Computed values

As measured, VPd3 (I4/mmm) has a longitudinal speed of sound of 5.14 km/s (by ultrasonic measurement, on a polycrystal) and a transverse speed of sound of 2.664 km/s (polycrystal, ultrasonic). Within r2SCAN meta-GGA, L12 VPd$_3$ (remark: metallic, and in good metals electrons carry most of the heat) is found to have an electronic thermal conductivity at room temperature from the Wiedemann–Franz law (PBEsol) of 22 W/(m K), a Pugh's ductility index (B/G) of 2.29, a longitudinal speed of sound of 5.18 km/s, a transverse acoustic velocity of 2.72 km/s, a mean acoustic wave velocity of 3.04 km/s, a Debye temp. of 371 K and an amorphous limit of the lattice thermal conductivity of 0.99 W/(m K).
EuOs2P2 [I4/mmm] was studied in r2SCAN meta-GGA (remark: metallic, and in good metals electrons carry most of the heat), where its electronic thermal conductivity at room temperature from the Wiedemann–Franz law (PBEsol) equals 43 W/(m K), its Pugh's ductility index (B/G) equals 1.56, its longitudinal speed of sound equals 3.94 km/s, its transverse acoustic velocity equals 2.32 km/s, its mean acoustic wave velocity equals 2.57 km/s, its Debye temp. equals 294 K and its amorphous limit of the lattice thermal conductivity equals 0.70 W/(m K).
the thulium cobalt silicide TmCoSi$_2$ [Cmcm] was studied in r2SCAN meta-GGA (remark: metallic, and in good metals electrons carry most of the heat), where its electronic heat conductivity λ$_e$ at room temperature by the Wiedemann–Franz–Lorenz law equals 35 W/(m K), its Pugh's ductility index (B/G) equals 2.18, its longitudinal speed of sound equals 5.43 km/s, its transverse acoustic velocity equals 2.90 km/s, its mean acoustic wave velocity equals 3.24 km/s, its Debye temp. equals 386 K and its amorphous limit of the lattice thermal conductivity equals 1.0 W/(m K).
intermetallic BaAuSn [Imm2] was studied in r2SCAN meta-GGA (remark: metallic, and in good metals electrons carry most of the heat), where its electronic heat conductivity λ$_e$ at room temperature by the Wiedemann–Franz–Lorenz law equals 13 W/(m K), its Pugh's ductility index (B/G) equals 1.82, its longitudinal speed of sound equals 3.09 km/s, its transverse acoustic velocity equals 1.74 km/s, its mean acoustic wave velocity equals 1.94 km/s, its Debye temp. equals 187 K and its amorphous limit of the lattice thermal conductivity equals 0.38 W/(m K).
Within r2SCAN meta-GGA, the terbium vanadium boride TbVB$_4$ [Pbam] (remark: metallic, and in good metals electrons carry most of the heat) is found to have an electronic thermal conductivity at room temperature from the Wiedemann–Franz law (PBEsol) of 17 W/(m K), a Pugh's ductility index (B/G) of 1.06, a longitudinal speed of sound of 8.36 km/s, a transverse acoustic velocity of 5.40 km/s, a mean acoustic wave velocity of 5.93 km/s, a Debye temp. of 817 K and an amorphous limit of the lattice thermal conductivity of 2.3 W/(m K).
Ni2P [Fm-3m] was studied in r2SCAN meta-GGA (remark: metallic, and in good metals electrons carry most of the heat), where its electronic heat conductivity λ$_e$ at room temperature by the Wiedemann–Franz–Lorenz law equals 72 W/(m K), its Pugh's ductility index (B/G) equals 3.20, its longitudinal speed of sound equals 6.37 km/s, its transverse acoustic velocity equals 2.99 km/s, its mean acoustic wave velocity equals 3.36 km/s, its Debye temp. equals 441 K and its amorphous limit of the lattice thermal conductivity equals 1.3 W/(m K).
Within r2SCAN meta-GGA, intermetallic LaMgCuGa [F-43m] (remark: metallic, and in good metals electrons carry most of the heat) is found to have an electronic heat conductivity λ$_e$ at room temperature by the Wiedemann–Franz–Lorenz law of 25 W/(m K), a Pugh's ductility index (B/G) of 2.26, a longitudinal speed of sound of 4.14 km/s, a transverse acoustic velocity of 2.19 km/s, a mean acoustic wave velocity of 2.44 km/s, a Debye temp. of 262 K and an amorphous limit of the lattice thermal conductivity of 0.62 W/(m K).
intermetallic YScAgIn [F-43m] was studied in r2SCAN meta-GGA (remark: metallic, and in good metals electrons carry most of the heat), where its electronic heat conductivity λ$_e$ at room temperature by the Wiedemann–Franz–Lorenz law equals 15 W/(m K), its Pugh's ductility index (B/G) equals 2.22, its longitudinal speed of sound equals 4.32 km/s, its transverse acoustic velocity equals 2.29 km/s, its mean acoustic wave velocity equals 2.56 km/s, its Debye temp. equals 267 K and its amorphous limit of the lattice thermal conductivity equals 0.61 W/(m K).
Within r2SCAN meta-GGA, the lanthanum palladium silicide LaPdSi [P6$_3$/mmc] (remark: metallic, and in good metals electrons carry most of the heat) is found to have an electronic thermal conductivity at room temperature from the Wiedemann–Franz law (PBEsol) of 13 W/(m K), a Pugh's ductility index (B/G) of 2.98, a longitudinal speed of sound of 4.55 km/s, a transverse acoustic velocity of 2.19 km/s, a mean acoustic wave velocity of 2.47 km/s, a Debye temp. of 260 K and an amorphous limit of the lattice thermal conductivity of 0.62 W/(m K).
BaSn3 [P63/mmc] was studied in r2SCAN meta-GGA (remark: metallic, and in good metals electrons carry most of the heat), where its electronic heat conductivity λ$_e$ at room temperature by the Wiedemann–Franz–Lorenz law equals 17 W/(m K), its Pugh's ductility index (B/G) equals 2.11, its longitudinal speed of sound equals 2.91 km/s, its transverse acoustic velocity equals 1.57 km/s, its mean acoustic wave velocity equals 1.75 km/s, its Debye temp. equals 164 K and its amorphous limit of the lattice thermal conductivity equals 0.33 W/(m K).
Within r2SCAN+rVV10, intermetallic Ba$_2$Bi$_3$ [Immm] (remark: metallic, and in good metals electrons carry most of the heat) is found to have a PBEsol+SOC carrier thermal conductivity LσT at room temperature of 8.9 W/(m K), a Pugh's ductility index (B/G) of 2.02, a longitudinal speed of sound of 2.81 km/s, a transverse acoustic velocity of 1.53 km/s, a mean acoustic wave velocity of 1.71 km/s, a Debye temp. of 151 K and an amorphous limit of the lattice thermal conductivity of 0.29 W/(m K).
Within r2SCAN meta-GGA, intermetallic CaSn$_3$ [Pm-3m] (remark: metallic, and in good metals electrons carry most of the heat) is found to have a PBEsol+SOC carrier thermal conductivity LσT at room temperature of 33 W/(m K), a Pugh's ductility index (B/G) of 1.82, a longitudinal speed of sound of 3.73 km/s, a transverse acoustic velocity of 2.10 km/s, a mean acoustic wave velocity of 2.34 km/s, a Debye temp. of 233 K and an amorphous limit of the lattice thermal conductivity of 0.50 W/(m K).
the copper silicide Cu$_2$Si [Immm] was studied in r2SCAN meta-GGA (remark: metallic, and in good metals electrons carry most of the heat), where its electronic heat conductivity λ$_e$ at room temperature by the Wiedemann–Franz–Lorenz law equals 78 W/(m K), its Pugh's ductility index (B/G) equals 2.94, its longitudinal speed of sound equals 5.51 km/s, its transverse acoustic velocity equals 2.66 km/s, its mean acoustic wave velocity equals 2.99 km/s, its Debye temp. equals 390 K and its amorphous limit of the lattice thermal conductivity equals 1.2 W/(m K).
LaScSi3 [Cmcm] was studied in r2SCAN meta-GGA (remark: metallic, and in good metals electrons carry most of the heat), where its electronic heat conductivity λ$_e$ at room temperature by the Wiedemann–Franz–Lorenz law equals 19 W/(m K), its Pugh's ductility index (B/G) equals 1.71, its longitudinal speed of sound equals 6.17 km/s, its transverse acoustic velocity equals 3.54 km/s, its mean acoustic wave velocity equals 3.93 km/s, its Debye temp. equals 429 K and its amorphous limit of the lattice thermal conductivity equals 0.99 W/(m K).
Experiment gives Pd2Si (P-62m) a Debye temperature of 337 K (calorimetric, low-temperature specific heat). Pd$_2$Si (palladium silicide) [Pnma] was studied in r2SCAN meta-GGA (remark: metallic, and in good metals electrons carry most of the heat), where its electronic heat conductivity λ$_e$ at room temperature by the Wiedemann–Franz–Lorenz law equals 41 W/(m K), its Pugh's ductility index (B/G) equals 4.02, its longitudinal speed of sound equals 5.12 km/s, its transverse acoustic velocity equals 2.21 km/s, its mean acoustic wave velocity equals 2.50 km/s, its Debye temp. equals 307 K and its amorphous limit of the lattice thermal conductivity equals 0.91 W/(m K).
Within r2SCAN meta-GGA, intermetallic HfGaAl [Imma] (remark: metallic, and in good metals electrons carry most of the heat) is found to have an electronic heat conductivity λ$_e$ at room temperature by the Wiedemann–Franz–Lorenz law of 27 W/(m K), a Pugh's ductility index (B/G) of 1.34, a longitudinal speed of sound of 5.31 km/s, a transverse acoustic velocity of 3.25 km/s, a mean acoustic wave velocity of 3.59 km/s, a Debye temp. of 418 K and an amorphous limit of the lattice thermal conductivity of 1.0 W/(m K).